DFT results

With r2SCAN, we obtain for Nb7Mo5 in Cmmm, orthorhombic a Fermi-level DOS projected onto Nb 4d orbitals (per eV per Nb atom) of 0.64 and a Fermi-level DOS projected onto Mo 4d orbitals (per eV per Mo atom) of 0.49.

Calculations on CsBaYCl6 in P-31c, trigonal with r²SCAN + SOC yield an energy separation of the spin-split valence bands of 0.00 meV, a VB spin-splitting coefficient α of 0.00 eV Å, a spin-splitting energy ΔE (CB) of 0.00 meV and a conduction-band spin-splitting coefficient α of 0.00 eV Å.

With r2SCAN, we obtain for MgHf2ZrIr4 in R-3m a mean atomic volume of 17 Å³ per atom.

With r2SCAN, we obtain for Hf4InAlC2 in P-3m1 a principal component of the electric field gradient at the indium site of -25.5 ×10²¹ V/m², an electric field gradient asymmetry η at the indium nucleus of 0.00, a modulus of the indium nuclear quadrupole coupling e²Qq/h of 476 MHz, a highest ν_NQR(In) of 79.3 MHz, a principal component of the electric field gradient at the aluminum site of -5.27 ×10²¹ V/m² and an electric field gradient asymmetry η at the aluminum nucleus of 0.00.

Calculations on Rb2BaPaSe4 in P2/m with HSE06 yield a computed Eg of 2.3 eV.

Calculations on the 193Ir Mössbauer spectrum of LaTi2Ir2 in I4/mmm, tetragonal with r2SCAN yield an isomer shift at Ir nuclei with respect to a metallic Ir absorber of 2.83 mm/s.

With r²SCAN+rVV10, we obtain for C4H11NO4 in P2_1, monoclinic a mean atomic volume of 7 Å³ per atom. In experiments on it, the volume is 7.71 Å³/atom (103 K, diffraction).

Calculations on BaCo(SeO3)2 in C2/c with r²SCAN+U yield a principal component of the electric field gradient at the barium site of -8.92 ×10²¹ V/m², an electric field gradient asymmetry η at the barium nucleus of 0.29, a modulus of the barium nuclear quadrupole coupling e²Qq/h of 50.9 MHz, a highest ν_NQR(Ba) of 25.8 MHz, a principal component of the electric field gradient at the cobalt site of -5.72 ×10²¹ V/m² and an electric field gradient asymmetry η at the cobalt nucleus of 0.93.

Calculations on Nb5Cu4Si4 in I4/m with r2SCAN yield an average QTAIM charge of Nb of 0.90 e, an average QTAIM charge of Cu of -0.28 e and an average QTAIM charge of Si of -0.84 e.

Calculations on SnP2S6 in R3, rhombohedral with r²SCAN+rVV10 yield a DOS effective mass md* of the conduction band of 0.52 m0, an effective conduction band density of states (300 K) of 9.4e+18 cm^-3, an energy distance from the lowest conduction band to the next of 2.20 eV, an effective mass of a hole (m*h) of 1.2 m0, a hole DOS effective mass of 4.6 m0 and an effective density of states for holes at T = 300 K of 2.5e+20 cm^-3.

With r²SCAN+rVV10, we obtain for C6H16MgO8 in P21/c a shear modulus of elasticity of 8.2 GPa, a modulus of elasticity of 22.5 GPa, a Poisson's ratio (μ) of 0.36, a mass per unit volume of 1.54 g/cm3, a bulk modulus −V(∂P/∂V) of 22.7 GPa and an AU of 5.7.

With r2SCAN, we obtain for Zr8Pd3Zn in P4/mmm a L* value of 82, a CIE 1976 a* coordinate of 2, a colour coordinate b* of 0.00 and a CIELAB chroma C* of 2.

Calculations on CuGa3As2Se2 in P-4m2 with r2SCAN yield a shear modulus of elasticity of 38.6 GPa, a modulus of elasticity of 97.9 GPa, a Poisson's ratio (μ) of 0.27, a mass per unit volume of 5.40 g/cm3, a bulk modulus −V(∂P/∂V) of 70.6 GPa and an AU of 0.54.

With r2SCAN, we obtain for ErRhSi in Pnma, orthorhombic an E_f of -1.2 eV atom⁻¹.

Calculations on NaLiSe in Pnma, orthorhombic with r²SCAN + SOC yield an energy separation of the spin-split valence bands of 0.00 meV, a VB spin-splitting coefficient α of 0.00 eV Å, a spin-splitting energy ΔE (CB) of 0.00 meV and a conduction-band spin-splitting coefficient α of 0.00 eV Å.

With r2SCAN, we obtain for BaY2S3 in P-3m1 an Y–S nearest-neighbor distance of 2.78 angstrom and a Ba–S nearest-neighbor distance of 3.13 angstrom.